Compound  Space group  Case  experiment  Method  Remark  Result
Ta5Ge3  Fmmm  neutral missing Ta atom (v_Ta) (4-fold site), 32-atom cell  -  GGA-PBEsol  -  average DOS within approximately ±0.4 eV of the Fermi level 0.382 states/eV per atom
WSSe  P-3m1  two-dimensional crystal, 2 layers  -  DFT-LDA  doubtful  CBM depth below vacuum 3.62 eV
CsCl-type CsH  -  neutral missing Cs atom (v_Cs), 32-atom cell, H-rich  -  PET-OMat-S (machine-learned potential)  -  formation energy 0.80 eV
Ru2CaBaO6  Fm-3m  -  -  GGA-PBE  -  bulk modulus K 158 GPa
orthorhombic MgGeN2  -  -  -  MACE-MPA-0 (machine-learned potential)  -  formation energy -0.65 eV atom⁻¹
(100)-oriented Cd2SeS surface  Pmn21  6.4 Å film  -  AM05  -  calculated E_gap 1.85 eV
B20 GaPt  -  -  -  GGA-PBE  -  atomic volume 15.3 Å³/atom
LiSbTiSnO6  R3  -  -  GGA-PBE  -  D_calc 5.345 g/cm3; average nearest-neighbor distance ⟨dNN⟩ 2.029 Å; a-axis lattice constant 5.483 Å; cell length c 14.01 Å; mean Sn–neighbor distance (6 nearest neighbors) 2.103 Å; mean Ti–neighbor distance (6 nearest neighbors) 1.996 Å
NbTaC2  P-6m2  -  -  SevenNet-l3i5 (machine-learned potential)  -  formation energy -0.45 eV atom⁻¹
Fe2TeSO8F2  C2  -  -  r2SCAN+rVV10  -  largest on-site spin moment 3.922 μB
Si  C2/m  -  Si (Fd-3m): volume = 20.02 Å³/atom (300 K, diffraction)  MACE-MPA-0 (machine-learned potential)  -  atomic volume 21.2 Å³/atom
LiCH3S3  Pna21  neutral missing C atom (v_C), 64-atom cell  -  PBE+D3(BJ)  doubtful: the result may have an error that comes from the set-up or the analysis  average outward displacement of the defect's nearest neighbors -1.014 Å
SnPbO2  Pmma  two-dimensional crystal, 2 layers  -  vdW-DF-cx  -  VBM depth below vacuum 4.01 eV
Fe3CoPdNi  Amm2  (010) surface, 3.6 Å film  -  GGA-PBEsol  -  average DOS within approximately ±0.2 eV of the Fermi level 1.089 states/eV per atom; spin polarization ratio near the Fermi energy -63.99 %; largest on-site spin moment 2.908 μB
YInGa2Al4O12  R3  -  -  GGA-PBE  -  D_calc 5.138 g/cm3; average nearest-neighbor distance ⟨dNN⟩ 1.950 Å; a-axis lattice constant 5.134 Å; cell length c 27.32 Å; mean Y–neighbor distance (6 nearest neighbors) 2.221 Å; mean In–neighbor distance (6 nearest neighbors) 2.141 Å
rhombohedral Sb  R-3m  -  -  DFT-LDA  doubtful  average DOS within approximately ±0.2 eV of the Fermi level 0.083 states/eV per atom
PbMg3Ag4Pt4  Pmm2  -  -  GGA-PBE  -  average DOS within approximately ±0.4 eV of the Fermi level 0.365 states/eV per atom
Rh3Li2NaO6  C2/m  -  -  r2SCAN meta-GGA  -  energy relative to the composition-weighted average of NaRhO2 and LiRhO2 in their R-3m forms 14.74 meV per atom
CdHgSTe  R3m  As substituting for S, 1 in 7  -  r2SCAN+D3(BJ)-ATM  -  calculated energy gap between occupied and unoccupied states 0.000 eV
(001)-oriented B31 MnP surface  -  11.7 Å film  -  GGA-PBE  -  surface energy σ 1.95 J/m2
WP  P-6m2  (11-20) surface, 9.6 Å film  -  GGA-PBEsol  -  surface energy σ 2.67 J/m2
Nb3Ta3C2N4  Cm  neutral missing C atom (v_C) (next to 2 Nb and 4 Ta), 36-atom cell, from the pure elements  -  PET-MAD-S 1.6 (machine-learned potential)  -  formation energy 0.68 eV
(0001)-oriented C40 TaSi2 surface  -  11.0 Å film  -  r2SCAN+SOC  -  average DOS within approximately ±0.2 eV of the Fermi level 0.666 states/eV per atom
Fe5Co2  C2/m  -  -  GGA-PBEsol  -  atomic volume 11.0 Å³/atom